Computed values

compound & symmetry & case & theory & remark & calculated lowest direct bandgap [eV] & experimental value \\
\hline
BaSiCO & No. 156 & - & PW91 & doubtful: the gap is so narrow that the bands may be crossed or inverted & 0.551 & - \\
ZnCd$_{2}$S$_{3}$ & No. 156 & - & PBE0@PBE & - & 2.966 & - \\
titanium(III) oxide (Ti$_{2}$O$_{3}$) & No. 166 & at 3 gigapascals & B3PW91 & doubtful: the step to a band edge, which was taken from another method's bands, may not hold here & 2.417 & - \\
TaYSr$_{2}$F$_{12}$ & No. 21 & - & PBE0@PBE & - & 7.941 & - \\
ZrHfSr$_{2}$N$_{4}$ & No. 12 & uniaxial strain ∥ [100]: +4.5% & WC & doubtful: the gap is so narrow that the bands may be crossed or inverted & 0.421 & - \\
GaIn$_{3}$Te$_{4}$ & No. 156 & biaxial ε$_{∥}$ = -2%, (0001) plane & HSE06@PBE & - & 1.189 & - \\
Cd$_{4}$SSe$_{2}$Te & No. 6 & - & DFT-PBEsol & - & 0.353 & - \\
wurtzite cadmium sulfide & - & - & DFT-PBEsol & - & 1.092 & band gap = 2.4 eV (bulk) \\
Al$_{2}$GaIn$_{2}$P$_{5}$ & No. 160 & - & DFT-PBEsol & - & 1.060 & - \\
wurtzite ZnTe & P63mc & - & rSCAN & - & 1.794 & ZnTe (P63mc): band gap = 2.3 eV (nanostructure, micro-photoluminescence of single nanowires at room temperature) \\
Cd$_{2}$SrAs$_{2}$ & No. 164 & biaxial ε$_{∥}$ = +2.4%, (0001) plane & HSE06@PBE & - & 0.632 & - \\
arsenic pentafluoride (AsF$_{5}$) & No. 87 & biaxial ε$_{∥}$ = +0.5%, (001) plane & GW (G₀W₀@PBE) & - & 7.888 & - \\
Zn$_{5}$Mg$_{3}$O$_{8}$ & No. 156 & P3m1 ordering, 38% unlike pairs & PBE+D3(BJ) & - & 1.454 & - \\
In4S3Se3 & P2/m & - & r2SCAN+D3(BJ) & - & 0.762 & - \\
Zn$_{7}$HgSe$_{4}$S$_{4}$ & No. 6 & biaxial ε$_{∥}$ = +1%, (001) plane & DFT-PBEsol & - & 1.129 & - \\
AlGaAsSb & No. 156 & biaxial ε$_{∥}$ = -1.6%, (0001) plane & HSE06@PBE & - & 0.850 & - \\
InAuCl$_{4}$ & No. 12 & - & DFT (LDA) & - & 0.907 & - \\
SnSrS$_{3}$ & No. 160 & - & DFT-PBEsol & - & 0.677 & - \\
AlGa$_{2}$As$_{3}$ & No. 156 & - & WC & - & 0.681 & - \\
Mg$_{5}$CdTe$_{6}$ & No. 5 & uniaxial strain ∥ [010]: +2% & DFT-r2SCAN & - & 1.630 & - \\
Bi$_{2}$SrO$_{6}$ & No. 162 & - & HSE06@PBE & - & 2.889 & - \\
TiZrCa$_{2}$O$_{6}$ & No. 87 & keeping the Sr$_{2}$ZrTiO$_{6}$ lattice & r2SCAN+rVV10 & - & 3.212 & - \\
Ga3AlP4 & Pmm2 & - & HSE06@PBE & - & 2.348 & - \\
SiGe & No. 44 & - & DFT (LDA) & - & 0.433 & - \\